First-principles data

2H-BaNiO3 [P63/mmc], Cs substituting for Ba, 1 in 6; HSE06 hybrid DFT; theoretical maximum gap around the Fermi energy: 3.096 eV; theoretical gap between the highest occupied and lowest unoccupied levels: 0.000 eV
indium(II) bromide (InBr2) [Pnna]; HSE06 hybrid DFT; theoretical maximum gap around the Fermi energy: 3.141 eV; theoretical gap between the highest occupied and lowest unoccupied levels: 3.141 eV
BaNa2Se4Si [I-42m], neutral Se_Na, 32-atom cell; HSE03; theoretical maximum gap around the Fermi energy: 1.083 eV; theoretical gap between the highest occupied and lowest unoccupied levels: 0.000 eV; cell spin magnetic moment: 1 Bohr magnetons; largest single-site spin moment (m_max): 0.540 Bohr magnetons
CsLiMnTe2 [I-4m2], neutral V_Mn, 45-atom cell; DD-r2SCANH (remark: not the ground state); theoretical maximum gap around the Fermi energy: 2.213 eV; cell spin magnetic moment: 38 Bohr magnetons; largest single-site spin moment (m_max): 4.498 Bohr magnetons
Mg5P8 [C2/m], neutral Mg_P (site 1 of 3), 26-atom cell; HSE06 hybrid DFT; theoretical maximum gap around the Fermi energy: 0.454 eV; theoretical gap between the highest occupied and lowest unoccupied levels: 0.000 eV
titanite-type CaGe2O5 [C2/c], Bi_Ge (4-fold site), 1 in 8; HSE06 hybrid DFT (remark: doubtful: the cell isn't fully relaxed); theoretical maximum gap around the Fermi energy: 1.070 eV; theoretical gap between the highest occupied and lowest unoccupied levels: 0.889 eV; cell spin magnetic moment: 1 Bohr magnetons; largest single-site spin moment (m_max): 0.222 Bohr magnetons
InAlSe3 [Cmc21], neutral In-on-Al antisite, 30-atom cell; vdW-DF2; theoretical maximum gap around the Fermi energy: 1.042 eV; theoretical gap between the highest occupied and lowest unoccupied levels: 1.042 eV
Cs2ZnSnTe4 [I-42m]; HSE06 hybrid DFT; theoretical maximum gap around the Fermi energy: 1.655 eV; theoretical gap between the highest occupied and lowest unoccupied levels: 1.655 eV
Ca2SnO4 [Pbam], Ag substituting for Ca, 1 in 8; GGA-PBEsol; theoretical maximum gap around the Fermi energy: 1.418 eV; theoretical gap between the highest occupied and lowest unoccupied levels: 0.432 eV [lab value: undoped Ca2SnO4 (Pbam): band gap 5.05 eV]
α-quartz SiO2 [P3221]; HSEsol; theoretical maximum gap around the Fermi energy: 7.680 eV; theoretical gap between the highest occupied and lowest unoccupied levels: 7.680 eV [lab value: band gap 9.0 eV (quartz, approximate)]
chalcopyrite silver gallium disulfide [I-42d], Y_Ag, 1 in 16; LC-ωPBE (remark: doubtful: a hybrid seldom loses a moment, so this one has probably kept a false state from its start); theoretical maximum gap around the Fermi energy: 4.004 eV; cell spin magnetic moment: 0.000 Bohr magnetons; largest single-site spin moment (m_max): 0.000 Bohr magnetons [lab value: undoped AgGaS2 (I-42d): band gap 2.73 eV]
KScSeTe [R3m]; GGA-PBEsol; theoretical maximum gap around the Fermi energy: 0.714 eV; theoretical gap between the highest occupied and lowest unoccupied levels: 0.714 eV
LiNb3O8 [P1], neutral Nb vacancy (site 3 of 3), 36-atom cell; r2SCAN+D3(BJ); theoretical maximum gap around the Fermi energy: 1.519 eV; theoretical gap between the highest occupied and lowest unoccupied levels: 1.103 eV [lab value: undoped LiNb3O8 (P21/c): band gap 3.89 eV (powder, optical absorption edge)]
BrCaI2Rb [P21/m], S_Br, 1 in 6; GGA-PBEsol; theoretical maximum gap around the Fermi energy: 2.258 eV; theoretical gap between the highest occupied and lowest unoccupied levels: 0.721 eV
Ruddlesden-Popper distrontium titanate, Co_Ti, 1 in 5; GGA-PBEsol; theoretical maximum gap around the Fermi energy: 1.259 eV; theoretical gap between the highest occupied and lowest unoccupied levels: 0.000 eV [lab value: undoped Sr2TiO4 (I4/mmm): band gap 3.5 eV (powder, UV-Vis against BaSO4)]
PtS4Ti [P-3m1], neutral Ti_Pt, 36-atom cell; HSE12s; theoretical maximum gap around the Fermi energy: 0.724 eV; theoretical gap between the highest occupied and lowest unoccupied levels: 0.724 eV
Br6InKSr2 [R3]; r2SCAN+rVV10; theoretical maximum gap around the Fermi energy: 3.725 eV; theoretical gap between the highest occupied and lowest unoccupied levels: 3.725 eV
Al6P4AsSb [Pm], neutral As interstitial, 48-atom cell; HSE06 hybrid DFT (remark: doubtful: a hybrid seldom loses a moment, so this one has probably kept a false state from its start); theoretical maximum gap around the Fermi energy: 1.130 eV; theoretical gap between the highest occupied and lowest unoccupied levels: 0.000 eV; cell spin magnetic moment: 0.000 Bohr magnetons; largest single-site spin moment (m_max): 0.000 Bohr magnetons
LiScTi2O6 [R3], Bi substituting for Ti (6-fold site), 1 in 8; HISS; theoretical maximum gap around the Fermi energy: 2.154 eV; theoretical gap between the highest occupied and lowest unoccupied levels: 1.250 eV; cell spin magnetic moment: 1 Bohr magnetons; largest single-site spin moment (m_max): 0.185 Bohr magnetons
GeSi6 [R-3m], Sn_Ge, 1 in 8; DD-r2SCANH; theoretical maximum gap around the Fermi energy: 1.034 eV; theoretical gap between the highest occupied and lowest unoccupied levels: 1.034 eV
La2GeMoO8 [I-4]; RS-DDH; theoretical maximum gap around the Fermi energy: 4.553 eV; theoretical gap between the highest occupied and lowest unoccupied levels: 4.553 eV
ordered Mg0.25Zn0.75Se [P-43m], neutral V_Se, 32-atom cell; evGW@r2SCAN; theoretical maximum gap around the Fermi energy: 3.422 eV; theoretical gap between the highest occupied and lowest unoccupied levels: 3.422 eV
monocalcium gallate (CaGa2O4) [Fd-3m], Cd_Ca, 1 in 4; RS-DDH; theoretical maximum gap around the Fermi energy: 5.096 eV; theoretical gap between the highest occupied and lowest unoccupied levels: 5.096 eV
ditantalum pentoxide (Ta2O5) [Cmmm]; HSE06 hybrid DFT; theoretical maximum gap around the Fermi energy: 3.681 eV; theoretical gap between the highest occupied and lowest unoccupied levels: 3.681 eV [lab value: Ta2O5 (phase not stated): band gap 4.2 eV (300 K)]
Ga3In4P7 [R3m], Si_P (site 7 of 7), 1 in 21; HSE06 hybrid DFT; theoretical maximum gap around the Fermi energy: 0.944 eV; theoretical gap between the highest occupied and lowest unoccupied levels: 0.000 eV
BaSe2O5 [C2/c], neutral O vacancy (site 3 of 3), 32-atom cell; PBE0; theoretical maximum gap around the Fermi energy: 3.972 eV; theoretical gap between the highest occupied and lowest unoccupied levels: 3.972 eV
AuCs5O2Se [P4/mmm], Zn_Au, 1 in 4; DSH; theoretical maximum gap around the Fermi energy: 2.568 eV; largest single-site spin moment (m_max): 0.021 Bohr magnetons
CuRb2S4V [Fddd], Sn_V, 1 in 4; GGA-PBEsol; theoretical maximum gap around the Fermi energy: 1.204 eV; theoretical gap between the highest occupied and lowest unoccupied levels: 0.000 eV
Al2Br8Ti [C2/c], Hg_Al, 1 in 8; HSE06+D3(BJ) (remark: doubtful); theoretical maximum gap around the Fermi energy: 1.330 eV
Hf2S3Se3Sn [P3m1], Al_Sn, 1 in 4; HSE06+D3(BJ); theoretical maximum gap around the Fermi energy: 0.735 eV; theoretical gap between the highest occupied and lowest unoccupied levels: 0.000 eV
Hf2O6PbSr [Amm2], Se_O (site 4 of 4), 1 in 18; r2SCAN0; theoretical maximum gap around the Fermi energy: 5.053 eV; theoretical gap between the highest occupied and lowest unoccupied levels: 5.053 eV
Ga5InP6 [R3]; HSE06 hybrid DFT; theoretical maximum gap around the Fermi energy: 2.013 eV; theoretical gap between the highest occupied and lowest unoccupied levels: 2.013 eV